Simulation summary

rock-salt BaS [Fm-3m], -1% biaxial strain in the (001) plane
functional: PBE+D3
volume: 32.3 Å³ per atom
experiment: unstrained BaS (Fm-3m): volume 32.58 Å³/atom (diffraction)

rocksalt TiC, external pressure of 9 GPa
functional: MACE-MPA-0 (machine-learned potential)
remark: without LO-TO splitting
top optical phonon: 494 cm⁻¹

C54-TiSi2
functional: DFT-LDA
volume: 13.5 Å³ per atom
experiment: volume 14.14 Å³/atom (diffraction)

AlB2N2P [I-4m2], +2.4% biaxial strain in the (001) plane
functional: DFT (PBEsol)
strain normal to the (001) plane: -1.673 %

TaMoC2 [P-6m2]
functional: DFT (r2SCAN)
bulk modulus: 332 GPa

rocksalt ScN [Fm-3m]
functional: revPBE
density of states within about 0.4 eV of the Fermi level: 0.034 states/eV per atom

β1-AlCu3, +0.8% equibiaxial strain in (001)
functional: DFT (PBEsol)
volume: 12.0 Å³ per atom

B2 AuMg [Pm-3m], -2.4% uniaxial deformation along [001]
functional: vdW-DF-cx
resistivity times mean free path, ρλ (in the basal plane): 8.710 10⁻¹⁶ Ω m²
resistivity times mean free path, ρλ (along c): 8.665 10⁻¹⁶ Ω m²
energy relative to the unstrained cell: -0.486 meV/atom
uniaxial stress, positive in tension: -0.625 GPa

rocksalt ZrN [Fm-3m]
functional: DFT (PBEsol)
remark: without LO-TO splitting
top optical phonon: 501 cm⁻¹

B3 ZnO
functional: hybrid DFT (HSE06)
theoretical smallest direct gap: 2.388 eV
experiment: band gap 3.27 eV (zinc blende)

cubic Rb2S, +2.25% uniaxial deformation along [001]
functional: PW91
volume: 40.0 Å³ per atom
experiment: unstrained Rb2S (Fm-3m): volume 37.31 Å³/atom (diffraction)

tetragonal HgBeS2 [P-4m2]
functional: PET-MAD-S 1.6 (machine-learned potential)
shear modulus (Hill average): 32.90 GPa
Young's modulus (Hill average): 86.17 GPa
elastic constant C11: 122.8 GPa
elastic constant C12: 34.33 GPa
elastic constant C13: 62.63 GPa
elastic constant C33: 118.0 GPa

cubic BN [F-43m], -2.4% uniaxial deformation along [110]
functional: DFT (PBEsol)
mean electron mass: 0.38 electron masses

monoclinic HfS2 [P21/c]
functional: HSE06@PBE
theoretical band gap: 1.67 eV
experiment: HfS2 (P-3m1): band gap 2.06 eV (20 K, transmittance and thermoreflectance)

wurtzite AlP [P63mc]
functional: LAK
hole mass (harmonic mean over directions): 0.478 m_e

tetragonal AlScN2 [P4/nmm], +2.4% equibiaxial strain in (001)
functional: PET-OMat-S (machine-learned potential)
energy relative to the unstrained cell: 12.42 meV/atom
mean in-plane stress, positive in tension: 7.689 GPa

Na2IBr [P4/mmm]
functional: DFT-LDA
transverse speed of sound in a polycrystal: 1.796 km/s
elastic Debye temperature: 197.0 K

CaF2 [Fm-3m], at 4 GPa
functional: DFT (PBE)
Poisson's ratio (Hill average): 0.308
longitudinal speed of sound in a polycrystal: 6.861 km/s
transverse speed of sound in a polycrystal: 3.615 km/s
elastic Debye temperature: 507.2 K
experiment: CaF2 (Fm-3m) at ambient pressure: Debye temperature 475 K (calorimetric); CaF2 (fluorite, Fm-3m) at ambient pressure: Poisson's ratio 0.29 (isotropic polycrystal average), longitudinal speed of sound 6.68 km/s (isotropic polycrystal average), transverse speed of sound 3.66 km/s (polycrystal)

trigonal ScIn2N3 [P-3m1]
functional: DFT-LDA
theoretical smallest direct gap: 1.239 eV

fluorite-type LaH2 [Fm-3m], +0.5% equibiaxial strain in (001)
functional: PET-MAD-S 1.6 (machine-learned potential)
lowest optical phonon at the zone centre (negative if imaginary): 793.5 cm⁻¹

tetragonal HgNa2O2 [I4/mmm], external pressure of 5 GPa
functional: DFT (PBEsol)
lattice constant a: 3.273 Å
lattice constant c: 13.17 Å
density: 6.558 g/cm³
mean distance to the nearest neighbour: 2.099 Å
shortest distance from O to its first shell of neighbours: 1.979 Å
longest distance from O to its first shell of neighbours: 1.979 Å
experiment: HgNa2O2 (I4/mmm) at ambient pressure: a = 3.42 Å

La3ScN [Pm-3m]
functional: DFT (r2SCAN)
resistivity at 300 K: 44.9 μΩ cm

hexagonal TiB2
functional: DFT (r2SCAN)
volume: 8.5 Å³ per atom
experiment: volume 8.59 Å³/atom (diffraction)

trigonal ZnHg2S3 [P3m1]
functional: SevenNet-0 (machine-learned potential)
bulk modulus: 51 GPa